Computed values

formula	symmetry	case	theory	remark	result	observed
Mo3TaSe8	P-3m1, #164	-	TPSS	doubtful: it includes the strain energy of another functional's geometry	energy of formation -0.51 eV per atom	-
TiNbRh2Cu	Ama2, #40	-	HSE06	-	volume 15.5 Å³ per atom	-
Pt4Ni3PdAu4Ga4	I4mm, #107	-	TM	-	density of states within about 0.4 eV of the Fermi level 0.362 states/eV per atom	-
quartz-type GeO2	-	uniaxially strained by -2% along [0001]	PET-MAD-S 1.6 (machine-learned potential)	-	energy relative to the unstrained cell 1.630 meV/atom; uniaxial stress, positive in tension -1.925 GPa	-
Cs2Lu2Bi2S	I4/mmm	+1.6% uniaxial strain along [100]	PET-OMat-S (machine-learned potential)	-	energy relative to the unstrained cell 2.242 meV/atom; uniaxial stress, positive in tension 1.133 GPa	-
Ti4Mo3	C2/m, #12	-1.5% equibiaxial strain in (100)	SevenNet-l3i5 (machine-learned potential)	-	volume 15.9 Å³ per atom	-
Cd3Pb2Se3TeS	Cm, #8	-	HSE06	-	density 5.704 g/cm³; mean distance to the nearest neighbour 2.669 Å; lattice constant a 25.75 Å; lattice constant b 4.338 Å; lattice constant c 6.090 Å; β of the conventional cell 100.6 °	-
VCoNiSi3	R3m, #160	-	MN15	-	calculated band gap 1.51 eV	-
Fe5Al3	Im-3m, #229	+1% equibiaxial strain in (001)	LDA	-	density of states within about 0.2 eV of the Fermi level 0.940 states/eV per atom; spin polarisation near the Fermi level -40.15 %; largest spin moment on one atom 2.077 μB; magnetocrystalline anisotropy (positive for an easy axis) 0.008 meV/atom; magnetocrystalline anisotropy per volume (positive for an easy axis) 0.116 MJ/m³; orbital moment of the most magnetic element 0.030 μB	-
C6H2Br2N2O	P212121, #19	-	HSE06+D3(BJ)	doubtful	hole mass (harmonic mean over directions) 4.847 m_e	-
YIrP	P-6m2, #187	-	r2SCAN	-	density of states within about 0.2 eV of the Fermi level 0.599 states/eV per atom; mean Fermi velocity 5.198 10⁵ m/s; shear modulus (Hill average) 53.00 GPa; Young's modulus (Hill average) 141.9 GPa; elastic constant C11 276.4 GPa; elastic constant C12 170.7 GPa	-
Eu2GeN2O2	P-3m1, #164	-	TM	-	density of states within about 0.2 eV of the Fermi level 1.148 states/eV per atom; spin polarisation near the Fermi level 100 %; largest spin moment on one atom 5.931 μB	-
W4NiGaS8	F-43m, #216	-	PBEsol	-	volume 16.9 Å³ per atom	-
UCuP2	I4/mmm, #139	+4.5% equibiaxial strain in (001), other strain components zero	r2SCAN	-	net moment 0.52 μB per atom	unstrained UCuP2 (I4/mmm): saturation moment per atom 0.245 μB (single crystal, magnetisation)
antifluorite Mg2Ge	Fm-3m, #225	-	HSE06	-	lattice constant a 6.380 Å; density 3.101 g/cm³; mean distance to the nearest neighbour 2.763 Å; shortest distance from Ge to its first shell of neighbours 2.763 Å; longest distance from Ge to its first shell of neighbours 2.763 Å	a = 6.38 Å (300 K), density 3.08 g/cm³ (antifluorite)
CaNiSi2	Cmmm	-	HSE06	-	density of states within about 0.2 eV of the Fermi level 0.279 states/eV per atom; shear modulus (Hill average) 70.24 GPa; Young's modulus (Hill average) 171.3 GPa; energy relative to the Cmcm structure 17.88 meV/atom; Poisson's ratio (Hill average) 0.219; longitudinal speed of sound in a polycrystal 7.112 km/s	-